Simulation summary

We ran GGA-PBEsol on cubic BiLi<sub>3</sub> and found that its maximum zone-centre phonon frequency ω<sub>max</sub> of the modelled cell is 320.9 cm⁻¹.
When Hf<sub>3</sub>O<sub>8</sub>Sn in Immm is calculated with PET-OMAD-S (machine-learned potential), the maximum zone-centre phonon frequency ω<sub>max</sub> of the modelled cell is 764.7 cm⁻¹ and the E<sub>mix</sub> (ref. SnO<sub>2</sub> and HfO<sub>2</sub>, both P42/mnm) is 14.32 meV per atom.
We ran revPBE on Br<sub>3</sub>FRb<sub>4</sub> in Pm-3m and found that its maximum zone-centre phonon frequency ω<sub>max</sub> of the modelled cell is 107.2 cm⁻¹.
When antifluorite Mg2Sn in Fm-3m is calculated with GGA-PBEsol, the maximum zone-centre phonon frequency ω<sub>max</sub> of the modelled cell is 285.9 cm⁻¹.
We ran GGA-PBEsol on Cu3Au-type Cu<sub>3</sub>Pt and found that its maximum zone-centre phonon frequency ω<sub>max</sub> of the modelled cell is 254.9 cm⁻¹, its VRH Poisson's ratio is 0.354, its polycrystalline P-wave velocity is 4.668 km s⁻¹, its S-wave velocity of the polycrystalline material is 2.216 km s⁻¹ and its Debye temperature (elastic) is 321.1 K.
We ran GGA-PBEsol on As<sub>3</sub>B<sub>4</sub>N in P-43m and found that its maximum zone-centre phonon frequency ω<sub>max</sub> of the modelled cell is 807.8 cm⁻¹ and its E<sub>mix</sub> (ref. BN and BAs, both F-43m) is 445.5 meV per atom.
When AuCu3-type Sn<sub>3</sub>Y in Pm-3m is calculated with GGA-PBEsol, the maximum zone-centre phonon frequency ω<sub>max</sub> of the modelled cell is 153.7 cm⁻¹, the VRH Poisson's ratio is 0.352, the polycrystalline P-wave velocity is 3.566 km s⁻¹, the S-wave velocity of the polycrystalline material is 1.704 km s⁻¹ and the Debye temperature (elastic) is 195.0 K. In experiments on it, the Debye temperature is 210 K (calorimetric).
When ClF<sub>3</sub>Sr<sub>2</sub> in Pn-3m is calculated with GGA-PBEsol, the maximum zone-centre phonon frequency ω<sub>max</sub> of the modelled cell is 306.5 cm⁻¹.
When CaO<sub>4</sub>Sr<sub>3</sub> in Pm-3m is calculated with GGA-PBEsol, the maximum zone-centre phonon frequency ω<sub>max</sub> of the modelled cell is 338.1 cm⁻¹ and the E<sub>mix</sub> (ref. SrO and CaO, both Fm-3m) is 34.89 meV per atom.
When CaGa<sub>8</sub>Sr in Cmmm is calculated with PET-OMAD-S (machine-learned potential), the maximum zone-centre phonon frequency ω<sub>max</sub> of the modelled cell is 242.0 cm⁻¹ and the E<sub>mix</sub> (ref. SrGa<sub>4</sub> and CaGa<sub>4</sub>, both I4/mmm) is 1.080 meV per atom.
We ran GGA-PBEsol on AlBN<sub>2</sub> in P-4m2 and found that its maximum zone-centre phonon frequency ω<sub>max</sub> of the modelled cell is 939.6 cm⁻¹.
When Au<sub>5</sub>Nb<sub>3</sub> in Im-3m is calculated with PET-OMAD-S (machine-learned potential), the maximum zone-centre phonon frequency ω<sub>max</sub> of the modelled cell is 179.7 cm⁻¹.